Benchmark for samsonite (Ag4MnSb2S6)

Volume. Experiment gives 21.57 Å³/atom (300 K, diffraction). Calculations give 21.72 Å³/atom with r2SCAN.

Density. Measurements give 5.51 g/cm³ (samsonite, single crystal, microbalance), 5.56 g/cm³ (samsonite, single crystal, calculated from X-ray cell) and 5.5 g/cm³ (samsonite, calculated from X-ray cell). Calculations give 5.42 g/cm³ with r2SCAN.